Within vdW-DF-C09, GeIr7 (No. 225) (remark: doubtful: it includes the strain energy of another functional's geometry) is found to have a ΔEf of 0.00 eV atom⁻¹.
Within r2SCAN meta-GGA, AcNaPb2S4 (No. 67) is found to have a V/N of 26.9 A^3/atom.
Within r2SCAN meta-GGA, CdHg3Se8Zn4 (No. 156) (-1.6% isotropic strain within the (10-10) plane) is found to have a c-axis lattice parameter of 27.14 Å, a density of 6.536 g/cm^3, a mean NN distance of 2.507 Å, a minimum distance from Hg to its nearest neighbors of 2.613 Å, a distance from Hg to its farthest first-shell neighbor of 2.629 Å and a lattice strain perpendicular to the (10-10) planes of 1.694 %.
C10H8ClN3 (No. 2) was studied in r²SCAN+D3(BJ), where its lattice constant b equals 9.919 Å, its c-axis lattice parameter equals 11.99 Å, its density equals 1.543 g/cm^3 and its mean NN distance equals 1.169 Å. As measured, it has a = 3.775, b = 10.059, c = 12.012 Å (single crystal, 100 K, single-crystal X-ray diffraction, on the paper's own axes).
Within MACE-MPA-0 (machine-learned potential), CuInO6Sn2 (No. 146) is found to have a C44 of 34.37 GPa, a Poisson's ratio (Hill) of 0.321, a polycrystalline longitudinal elastic wave velocity vl of 5.119 km s⁻¹, a S-wave velocity of the polycrystalline material of 2.627 km s⁻¹ and a Debye temperature (elastic) of 374.6 K.
Se6SnTa3Te2 (No. 156) (P = 4.5 GPa) was studied in rev-vdW-DF2, where its near-Fermi-level density of states (DOS, window half-width ≈ 0.4 eV) equals 0.511 states/eV per atom.
Within PBEsol+D3(BJ), C16H22Se8 (No. 2) (remark: doubtful: the gap is so narrow that the bands may be inverted) is found to have an electron effective mass m* of 0.72 mₑ.
Within GW (G0W0@PBEsol), B2Ge2H12N2 (No. 14) (P = 4 GPa) is found to have a calculated lowest direct band-gap energy E_dir of 5.351 eV.
Within HSE06 hybrid DFT, ordered MgSb0.5As1.5 (No. 36) is found to have an electron effective mass m* of 0.37 mₑ.
NbPtS6Sn (No. 156) (+3.38% [1-100]/[11-20] shear strain) was studied in rev-vdW-DF2, where its near-Fermi-level density of states (DOS, window half-width ≈ 0.2 eV) equals 0.271 states/eV per atom, its energy relative to the unstrained structure equals 4.078 meV/atom and its σ_shear equals 1.916 GPa.
Within DFT (PBEsol), CdNaSi (No. 129) is found to have a ΔEf of 0.10 eV atom⁻¹.
Within r2SCAN meta-GGA, TaMoN (P4/nmm) (+2% uniaxial strain along [001], other dimensions held) is found to have a near-Fermi-level density of states (DOS, window half-width ≈ 0.2 eV) of 0.254 states/eV per atom, an energy relative to the unstrained structure of 7.305 meV/atom and a uniaxial stress (+ tensile, − compressive) of 9.568 GPa.
Within rVV10, carbon dioxide (CO2) (No. 136) (P = 1 GPa) (remark: without LO-TO splitting) is found to have a maximum zone-center phonon frequency (no LO-TO splitting) of 2276 1/cm. In experiments on CO2 (alpha-CO2 (cubic), Pa-3), the highest zone-centre phonon is 2344 cm⁻¹ (film, 65 K, infrared transmission spectroscopy).
Zn2Cd3S3Te2 (R3m) was studied in DFT (PBEsol), where its ΔEf equals -0.51 eV atom⁻¹.
MgSe2 (No. 58) was studied in DFT (PBEsol), where its Hill shear modulus equals 22.88 GPa, its E_VRH equals 60.00 GPa, its Poisson's ratio (Hill) equals 0.311, its polycrystalline longitudinal elastic wave velocity vl equals 4.344 km s⁻¹ and its S-wave velocity of the polycrystalline material equals 2.274 km s⁻¹.
In3O6Sc (No. 148) was studied in TPSS, where its directionally averaged hole effective mass (harmonic mean) equals 2.117 mₑ.
ordered Si0.5Ge0.5 (No. 187) (-0.75% isotropic strain within the (10-10) plane) was studied in GFN1-xTB (tight binding), where its minimum optical phonon frequency ω_min at the Γ point (imaginary modes negative) equals 47.88 1/cm.
Ag4Au5Bi (No. 156) was studied in HSE06 hybrid DFT, where its V/N equals 21.3 A^3/atom.
indium monosulfide (InS) (No. 92) was studied in DD-RSH-CAM, where its calculated lowest direct band-gap energy E_dir equals 3.234 eV and its median optical transition energy E_med equals 5.790 eV. In the lab, InS (Pnnm) shows a smallest direct gap of 2.45 eV (single crystal, 290 K, electroreflectance).
Within r²SCAN+SOC, Ag2Br2I2Zn (No. 1) is found to have a directionally averaged hole effective mass (harmonic mean) of 0.633 mₑ.
Within TM, Cu2Sn2Te3 (No. 14) (P = 4 GPa) is found to have a near-Fermi-level density of states (DOS, window half-width ≈ 0.4 eV) of 0.317 states/eV per atom.
Within r2SCAN meta-GGA, pyrite-type GeN2 (No. 205) (-3% strain applied along the [111] axis) is found to have a calculated band gap of 3.10 eV.
Mg2O7Ta2 (No. 12) (-1.5% strain along [100], no Poisson relaxation) was studied in mBJ, where its median optical transition energy E_med equals 10.50 eV.
Within r2SCAN meta-GGA, Zn5HgTe6 (P1) (remark: doubtful: two programs disagree under PBEsol) is found to have an extinction coefficient at 589 nm of 0.901.
Within HLE17, TlSe-type In0.5Ga0.5Se (No. 140) (relaxed from P4/ncc) is found to have a near-Fermi-level density of states (DOS, window half-width ≈ 0.4 eV) of 0.146 states/eV per atom.
Within DFT-LDA, S8SnTi3 (No. 166) is found to have a near-Fermi-level density of states (DOS, window half-width ≈ 0.4 eV) of 0.212 states/eV per atom.
HfZrIr2Co2In2 (P-4m2) (-0.8% biaxial strain in the (001) plane) was studied in SevenNet-0 (machine-learned potential), where its energy relative to the unstrained structure equals 0.286 meV/atom and its mean biaxial stress (tension positive) equals -0.322 GPa.
Hg2InLiS4 (No. 31) was studied in DFT (PBEsol) (remark: without LO-TO splitting), where its maximum zone-center phonon frequency (no LO-TO splitting) equals 367 1/cm.
GeSeU (No. 139) was studied in HSE06 hybrid DFT, where its V/N equals 22.2 A^3/atom. In experiments on it, the volume is 21.87 Å³/atom (diffraction).
Fe2Pt7 (No. 162) (+1.5% strain applied along the [0001] axis) was studied in DFT-LDA, where its near-Fermi-level density of states (DOS, window half-width ≈ 0.2 eV) equals 1.020 states/eV per atom, its spin polarization ratio near the Fermi energy equals -22.24 % and its maximum spin magnetic moment on a single atom equals 3.034 Bohr magnetons.
Cr7Pb (No. 139) (in the Cr7Ga lattice) was studied in DFT (PBEsol) (remark: doubtful), where its C13 equals 226.1 GPa, its C33 equals 326.8 GPa, its C44 equals 127.4 GPa, its maximum spin magnetic moment on a single atom equals 0.635 Bohr magnetons, its Poisson's ratio (Hill) equals 0.327 and its polycrystalline longitudinal elastic wave velocity vl equals 6.473 km s⁻¹.
Within OFR2, Pt3SiGe4 (Pm) (remark: doubtful: it includes the strain energy of another functional's geometry) is found to have a ΔEf of -0.26 eV atom⁻¹.